DFT results

compound  space group  system  functional  remark  result  lab value
tetragonal SnO  -  -  DFT (PBE)  -  atomic volume 19 Å³ per atom  volume 17.48 Å³/atom (diffraction)
C15 Pt2Ce  -  -  BEEF-vdW  -  unit cell dimension a 7.850 Å  a = 7.723 Å (C15 Cu2Mg type)
tetragonal CeC2  I4/mmm, No. 139  -  r2SCAN+D3  -  atomic volume 15 Å³ per atom  volume 16.21 Å³/atom (diffraction)
YCd4O(BO3)3  Cm  -  DFT-LDA  -  atomic volume 11 Å³ per atom  volume 11.94 Å³/atom (293 K, diffraction)
YbKSiS4  P2_1, No. 4  -  HSEsol  -  theoretical Eg^dir 2.07 eV  -
wolframite-type WMgO4  P2/c, No. 13  geometry optimized with r2SCAN  r2SCANh  -  theoretical Eg^dir 4.70 eV  band gap 4.06 eV (wolframite, direct, optical absorption)
orthorhombic KCN  Pmmn, No. 59  -  vdW-DF3-opt2  -  theoretical bandgap 5.0 eV  -
Fe2GeO4  Fd-3m, No. 227  -  rev-vdW-DF2  -  ΔEf -1.4 eV atom⁻¹  -
CoHoO3  Pnma, No. 62  -  RPBE  4f levels left out  theoretical Eg^dir 0.40 eV  -
orthorhombic SiP  Cmc21  -  AM05  it relaxed far from the starting structure  ΔEf -0.2 eV atom⁻¹  formation enthalpy -15 kcal/mol
rock-salt LiH  -  -  HSE06 hybrid DFT  -  ΔEf -0.5 eV atom⁻¹  formation enthalpy -91 kJ/mol, or -0.47 eV/atom (300 K, NIST-JANAF thermochemical tables)
Fe4PrP12  Im-3, No. 204  -  vdW-DF-cx  4f moments left out  site-resolved spin magnetic moment of Fe 0.00 Bohr magnetons  -
γ-CuBr  -  -  revPBE  -  static dielectric constant κ 10  static permittivity 7.9 (sphalerite)
hcp Ho  -  -  revPBE+D3  -  atomic volume 30 Å³ per atom  volume 31.12 Å³/atom (diffraction)
santarosaite (CuB2O4)  -  -  HSE06+D3  -  theoretical bandgap 3.8 eV  optical gap 3.8 eV (onset of charge-transfer absorption; weaker crystal-field absorption at 1.35-2.5 eV)
gamma′-Fe4N  Pm-3m  -  LAK  -  atomic volume 12 Å³ per atom  Fe4N (P-43m): volume 10.89 Å³/atom (diffraction)